PtSiS [Pca2_1] | hybrid DFT (HSE06) (remark: doubtful: it includes the strain energy of another functional's geometry) | formation energy: -0.87 eV per atom
Tl2Sn2S3 [C2/m] | DFT (r2SCAN) | mean distance from Sn to its 5 nearest neighbours: 2.835 Å
YNiLiSi2 [I-4m2] | optB86b-vdW | density of states within about 0.2 eV of the Fermi level: 0.420 states/eV per atom
AsSeCl [P3m1], +1.5% biaxial strain parallel to (0001) | r2SCAN+D3(BJ) | volume: 24.4 Å³ per atom
Zn2SSe [P-4m2], at 3 GPa | TM | calculated smallest direct gap: 2.013 eV
YbWF6 [Fm-3m] | hybrid DFT (HSE06) | density of states within about 0.2 eV of the Fermi level: 1.754 states/eV per atom
TiMoCu [P4/nmm], +1.5% biaxial strain parallel to (100) | DFT (r2SCAN) | electron-phonon coupling constant λ: 0.259 | electrons' mean free path at 300 K: 9.817 nm
LaGaAl3 [Fmm2] | TM | density of states within about 0.4 eV of the Fermi level: 0.461 states/eV per atom
LaYCu2O4 [P-6m2], 2 + 2 superlattice | hybrid DFT (HSE06) | volume: 16.7 Å³ per atom
FeSb2 [I4/mcm], on the lattice of FeBi2 | hybrid DFT (HSE06) | density of states within about 0.2 eV of the Fermi level: 0.387 states/eV per atom | spin polarisation near the Fermi level: 16.19 % | largest spin moment on one atom: 3.427 μB
Y3Co2Ga [P4/mmm] | PBEsol+DMFT | largest lasting moment of a d shell in the paramagnet: 0.478 μB | largest instantaneous moment of a d shell: 1.490 μB | mass enhancement of the quasiparticles: 1.849
Mo2TiSi3 [Amm2] | hybrid DFT (HSE06) | lowest optical phonon at the zone centre (negative if imaginary): 120.8 cm⁻¹
Au2Cu3 [I4/mmm], external pressure of 3 GPa | DFT (r2SCAN) | lowest optical phonon at the zone centre (negative if imaginary): 82.45 cm⁻¹
TaRu2Cu [I-4m2] | DFT-PBEsol | volume: 13.9 Å³ per atom
Rb6Au4BrCl [I4/mmm] | DFT-PBEsol | elastic Debye temperature: 129.7 K
Sc2Pd4ZnGa [P4/mmm] | DFT-PBEsol | formation energy: -0.83 eV per atom
SrMgIn2Zn2 [P-3m1] | DFT (r2SCAN) | volume: 23.7 Å³ per atom
MnAlF5 [Immm], +1.6% biaxial strain parallel to (100) | hybrid DFT (HSE06) | largest spin moment on one atom: 4.445 μB | energy relative to the unstrained cell: 4.370 meV/atom | mean in-plane stress, positive in tension: 3.446 GPa; vs expt.: unstrained MnAlF5 (phase not stated): ordered moment 4.05 μB (for Mn, 1.2 K)
RbPBr6 [C2/m], +1.5% biaxial strain in the (001) plane | hybrid DFT (HSE06) | longest distance from Br to its first shell of neighbours: 2.357 Å | strain normal to the (001) plane: -0.445 %
HfSH2 [Pmn2_1] | DFT-PBEsol | volume: 10.6 Å³ per atom
Li3NbO4 [I4/mmm], +1.5% biaxial strain parallel to (110) | r2SCAN+D3(BJ)-ATM (remark: without LO-TO splitting) | highest zone-center phonon: 695 cm⁻¹
SrO3 [Aea2], external pressure of 15 GPa | DD-PBE0 | calculated smallest direct gap: 6.441 eV
V2MnRu2Ir [I4/mmm] | DFT-PBEsol (remark: not the ground state) | magnetic moment: 0.81 μB per atom
hexagonal PdTe, +2.4% biaxial strain parallel to (10-10) | hybrid DFT (HSE06) | volume: 21.6 Å³ per atom; vs expt.: unstrained PdTe (P63/mmc): volume 21.17 Å³/atom (diffraction)
InGa5ScSb7 [R3m] | hybrid DFT (HSE06) | volume: 30.8 Å³ per atom
Ti3Mn3IrRh2Sn3 [Imm2] | hybrid DFT (HSE06) | hole mass (harmonic mean over directions): 0.388 m_e | energy of mixing from TiMnRhSn and TiMnIrSn in the F-43m structure: -0.389 meV/atom
Ta2NbAsN2 [Amm2] | DFT (r2SCAN) | calculated band gap: 0.00 eV
Cs3Rb3Au4I2 [C2/m] | DFT (r2SCAN) | calculated band gap: 3.05 eV
TaNiSi4 [R-3m] | DFT (LDA) | calculated band gap: 0.00 eV
AlSiCN [P3m1], +2.4% biaxial strain parallel to (0001) | hybrid DFT (HSE06) | calculated smallest direct gap: 5.120 eV
LiHfIrSi [F-43m] | DFT (r2SCAN) | volume: 14.5 Å³ per atom
SrY3Si4 [Cm] | PET-OMAD-S (machine-learned potential) | shear modulus (Hill average): 52.19 GPa | Young's modulus (Hill average): 127.7 GPa | highest zone-centre vibration of the computed cell: 357.7 cm⁻¹ | energy of mixing from YSi and SrSi in the Cmcm structure: 61.65 meV/atom | Poisson's ratio (Hill average): 0.223 | longitudinal speed of sound in a polycrystal: 5.783 km/s